Measurements on Cs2PtBr6 (Fm-3m) find an optical gap of 1.88 eV (powder). Within HSE06@PBE, vacancy-ordered double perovskite cesium hexabromoplatinate(IV) is found to have a calculated Eg of 2.38 eV.